Calculated properties

rVV10 gives NbSe2H (R3m) a volume of 17.4 Å³/atom.

DFT-r2SCAN gives ZrNi6Al (P4/mmm) (at 8 GPa) a volume of 11.4 Å³/atom.

r2SCAN+SOC gives TiRuAl4 (Cmmm) a volume of 18.3 Å³/atom.

DFT (LDA) gives chalcopyrite CdSiAs2 (I-42d) a volume of 23.0 Å³/atom.

r2SCAN+rVV10 predicts that PbMgS2 (C2/m) has a volume of 21.8 Å³/atom.

SevenNet-l3i5 (machine-learned potential) gives RbKTl2In4Te4 (C2/m) a volume of 36.1 Å³/atom.

TPSSh gives La2In2TeSe3 (Pm) a volume of 27.5 Å³/atom.

revTPSS gives InGaPSb (Pmm2) a volume of 27.1 Å³/atom.

DFT (LDA) gives Ga2BiPO8 (Cmmm) a volume of 10.0 Å³/atom.

DFT-r2SCAN gives Mg2SnSiN4 (I-42m) (at 15 GPa) a volume of 11.2 Å³/atom.

AM05 predicts that KAgMgS2 (P2/c) has a volume of 25.5 Å³/atom.

DFT-PBEsol gives Y3Ru2Pt (P4/mmm) a volume of 19.4 Å³/atom.

PET-MAD-S 1.6 (machine-learned potential) predicts that In2AlAs2Sb (I-4m2) (at 3 GPa) has a volume of 27.0 Å³/atom.

DFT-r2SCAN gives RbCoSe2 (I-4m2) a volume of 25.2 Å³/atom.

PET-OMat-S (machine-learned potential) gives Sn (Pm-3n) a volume of 28.2 Å³/atom. Measurements on Sn (I41/amd) find a volume of 27.06 Å³/atom (298 K, diffraction).

HSE06+D3(BJ) gives BiAsSe (C2/m) a volume of 25.9 Å³/atom.

DFT-r2SCAN predicts that CsK2P (Fm-3m) has a volume of 33.5 Å³/atom.

PET-OMat-S (machine-learned potential) predicts that Bi2WO6 (Aea2) (at 8 GPa) has a volume of 13.2 Å³/atom. In the lab, Bi2WO6 (Pca21) at ambient pressure shows a volume of 13.53 Å³/atom (296 K, diffraction).

DFT-r2SCAN predicts that Na2Hf3ZrN6 (Cm) has a volume of 12.7 Å³/atom.

DFT-PBEsol predicts that TiSiO4 (I-4) has a volume of 20.6 Å³/atom.

r2SCAN+D3(BJ) predicts that V3GeS8 (Immm) has a volume of 18.2 Å³/atom.

vdW-DF-cx predicts that RbAlSiO4 (I-4) has a volume of 16.5 Å³/atom.

HSE06+D3(BJ) predicts that NiS2 (P-3m1) has a volume of 14.6 Å³/atom. In the lab, NiS2 (Pa-3) shows a volume of 15.33 Å³/atom (diffraction).

DFT-r2SCAN gives HfAgSn (P63mc) a volume of 20.2 Å³/atom.